According to r2SCAN+D3(BJ), Zr substituting for In in Bi2Te3-type In2Te3 (R-3m) (1 in 14) has a substitution energy of -1.8 eV.

According to HSE06 hybrid DFT, Ti-site Zr (site 2 of 2) in HfTi2RuO8 (Pmmm) (1 out of 6) (remark: not the ground state) has a density of states within about 0.4 eV of the Fermi level of 0.001 states/eV per atom, a net spin moment of the cell of 6 μB and a largest spin moment on one atom of 1.335 μB.

According to PET-OMAD-S (machine-learned potential), Y2PTe(11-20) surface (R-3m) (8.1 Å slab) has a surface energy of 1.2 J/m².

According to r2SCAN+D3(BJ)-ATM+SOC, a Sc substitutional in Ir (I4/mmm) (1 out of 36) has a density of states within about 0.4 eV of the Fermi level of 0.883 states/eV per atom.

According to SOGGA, MgZn2O3(110) surface (C222_1) (12.9 Å slab) has an electron affinity of 4.7 eV.

Experimentally, undoped KH2PO4 (tetragonal paraelectric, I-42d) has a band gap of 7.6 eV. According to HSE06 hybrid DFT, Ge substituting for P in KH2PO4 (Fdd2) (1 in 4) has a calculated widest gap near the Fermi level of 4.301 eV, a calculated gap between filled and empty levels of 2.158 eV, a net spin moment of the cell of 1 μB and a largest spin moment on one atom of 0.405 μB.

According to r2SCAN meta-GGA, Pt2NiCu3(001) surface (I4_1/amd) (11.0 Å slab) has a mean distance to the nearest neighbour of 2.555 Å, a distance between the film's outermost nuclei of 9.073 Å and a shortest distance between two atoms of 2.533 Å.

At the DFT (PBEsol) level, Sc2Mo2Cr7Co (P21) (middle pair) shows a density of states within about 0.4 eV of the Fermi level of 1.057 states/eV per atom and an interaction energy of the pair (negative for attraction) of -0.146 eV.

At the HSE06 hybrid DFT level, a (110) surface slab of Au2Al (t ≈ 8 Å, outermost Al atoms replaced with Mg) (remark: doubtful) shows a density of states within about 0.2 eV of the Fermi level of 0.260 states/eV per atom.

At the SOGGA level, W substituting for Sc in ScGaAl (P-6m2) (1 in 12) shows a density of states within about 0.4 eV of the Fermi level of 0.377 states/eV per atom.

At the DFT (PBEsol) level, O substituting for N in Co3N (P6322) (1 in 6) shows a lattice constant a of 4.487 Å, a lattice constant c of 4.272 Å, a mean distance from the doped site to its 6 nearest neighbours of 1.903 Å and a change in volume per atom of 0.936 %.

At the DFT (PBEsol) level, a neutral missing Zr atom (next to 12 Al, 3 Y and 1 Zr) in YZr3Al8 (R3m) (supercell size: 36 atoms) shows a density of states within about 0.4 eV of the Fermi level of 0.356 states/eV per atom.

At the HSE06 hybrid DFT level, Au8ZnAl2(001) surface (P-1) (13.2 Å slab) shows a density of states within about 0.2 eV of the Fermi level of 0.238 states/eV per atom.

At the MS1 level, the (111) surface of MoZn3 (Pm-3m) (4.4 Å film) shows a work function of 4.3 eV.

At the r2SCAN meta-GGA level, MoCuRu3Ni3 (Pmm2) shows a density of 10.55 g/cm³, a mean distance to the nearest neighbour of 2.543 Å, a lattice constant a of 2.665 Å, a lattice constant b of 8.231 Å, a lattice constant c of 4.582 Å and a mean distance from Ru to its 12 nearest neighbours of 2.620 Å.

As measured, InSe (layered, R3m) has an electron affinity of 4.45 eV (few layers). At the HSE06@PBE level, a sheet of epsilon-InSe (P-6m2) (1 layer) shows an electron affinity of 4.1 eV.

According to r2SCAN meta-GGA, ordered CdAs1.25P0.75 (P1) has a hole mass (harmonic mean over directions) of 0.614 m_e and an energy of mixing from CdP2 and CdAs2 in the Pna21 structure of 21.72 meV/atom.

According to SevenNet-l3i5 (machine-learned potential), a neutral missing Ge atom in LaGaGe (P3m1) (24-atom cell, chemical potentials of the pure elements) has a formation energy of 1.3 eV.

According to optB86b-vdW, Fe substituting for Ni (12-fold site) in TiNi5Si (P4/mmm) (1 in 20) has a density of states within about 0.4 eV of the Fermi level of 0.433 states/eV per atom.

At the HSE06 hybrid DFT level, Si-site Ge in CaMnFeSi2 (I-4m2) (25% Ge doping) shows a density of states within about 0.4 eV of the Fermi level of 0.350 states/eV per atom, a spin polarisation near the Fermi level of -14.40 %, a net spin moment of the cell of 13.89 μB and a largest spin moment on one atom of 4.028 μB.

According to DFT (PBEsol), La4Zn2O (I4/mmm) (remark: without LO-TO splitting) has a highest zone-center phonon frequency of 340 cm⁻¹.

At the DFT (PBEsol) level, Ti2CoGa3 (P6_3/mmc) shows a lowest optical phonon at the zone centre (negative if imaginary) of 77.71 cm⁻¹.

At the DFT-LDA level, a neutral missing Hf atom in HfTaSSe3 (P3m1) (supercell size: 24 atoms) shows a density of states within about 0.4 eV of the Fermi level of 0.641 states/eV per atom.

At the HSE06 hybrid DFT level, Co4InSe8 (F-43m) shows a density of states within about 0.4 eV of the Fermi level of 0.313 states/eV per atom.